Crystal, Symmetry, Theory, Mean atomic volume [A^3/atom], measured
C8H7BF4O2Si, "P-1, triclinic", r2SCAN+rVV10, 10.9, "volume = 11.61 Å³/atom (100 K, diffraction)"
Na3Y2PuS6, "C2/m, monoclinic", r2SCAN meta-GGA, 23.1, -
Sr2CeThAs4, "P2/m, monoclinic", r2SCAN+rVV10, 28.9, -
Ag2SnTe3, "Cc, monoclinic", r2SCAN+rVV10, 32.8, -
Li3Sc3HfSe8, "R-3m, rhombohedral", r2SCAN meta-GGA, 22.0, -
FeRu4Al5, "P4/mmm, tetragonal", r2SCAN meta-GGA, 13.2, -
CoAs2, "Pbca, orthorhombic", r2SCAN meta-GGA, 15.2, CoAs2 (P21/c): volume = 15.42 Å³/atom (diffraction)
Sc2Al3, "Fdd2, orthorhombic", r2SCAN meta-GGA, 19.2, -
CsNaBi, "P-1, triclinic", r2SCAN+rVV10, 42.2, -
C3H10Cu2N14, "P-1, triclinic", r2SCAN+rVV10, 10.0, "volume = 10.61 Å³/atom (293 K, diffraction)"
MgZrRhAl, "F-43m, cubic", r2SCAN meta-GGA, 16.6, -
YZnIn, P-6m2, r2SCAN meta-GGA, 22.6, -
SrRuIrGa2, "I-4m2, tetragonal", r2SCAN meta-GGA, 19.2, -
La8PdAl2, "C2/m, monoclinic", r2SCAN meta-GGA, 31.0, -
C4H4BaO6, P21/c, r2SCAN+rVV10, 9.9, "volume = 10.17 Å³/atom (298 K, diffraction)"
K2LaPu3O12, "C2/m, monoclinic", r2SCAN+U, 16.7, -
NiPdZnIn, F-43m, r2SCAN meta-GGA, 14.7, -
Hf2PdPt9, "P4/mmm, tetragonal", r2SCAN meta-GGA, 15.8, -
Ba3MgPt2O9, "P-3m1, trigonal", r2SCAN meta-GGA, 13.3, -
Y2Ir3Si4, "Cmce, orthorhombic", r2SCAN meta-GGA, 16.2, -
ZnGa5Al4, "C2/m, monoclinic", r2SCAN meta-GGA, 17.8, -
La12Co6Au, "Im-3, cubic", r2SCAN meta-GGA, 27.1, -
Ag8BSe6, "Pmn21, orthorhombic", r2SCAN meta-GGA, 20.9, -
Nd3Co3Ga, "Cmcm, orthorhombic", r2SCAN meta-GGA, 20.9, -
NaMoP2O7, "P21/c, monoclinic", r2SCAN+U, 12.5, volume = 12.38 Å³/atom (diffraction)
CaPtGe2Si, "I4mm, tetragonal", r2SCAN meta-GGA, 19.0, -
KSrAsCl6, P312, r2SCAN+rVV10, 30.5, -
Ba6Bi6O17, "Immm, orthorhombic", r2SCAN meta-GGA, 17.3, -
KIn3Br4, "P2/c, monoclinic", r2SCAN+rVV10, 33.2, -
Ca3Al2TiO8, "P21, monoclinic", r2SCAN meta-GGA, 11.3, -
CsAuBr2, "R-3m, rhombohedral", r2SCAN+rVV10, 54.2, -
Si2BAs, "I-42d, tetragonal", r2SCAN meta-GGA, 16.2, -